First-principles data

Within r2SCAN+rVV10, the (010) surface of orthorhombic hafnium titanium carbide (Hf₂TiC₃) (space group Cmmm, orthorhombic) (thickness t = 20.3 Å) is found to have a N(E) within ~0.2 eV of E_F of 0.118 states/eV per atom.
Rb substituting for Ba in Ba2ZrTiO6 (space group Fm-3m) (1 in 8) was studied in PET-MAD-S 1.6 (machine-learned potential), where its energy of substitution equals 3.8 eV.
zincblende BAs was studied in DFT (r2SCAN), where its mean atomic volume equals 14 A^3/atom. In the lab, BAs (F-43m) shows a volume of 13.63 Å³/atom (diffraction).
Within DFT (LDA), a sheet of In3TeSeS (space group Cm) (2 layers) (remark: doubtful) is found to have an ionization energy of 5.6 eV.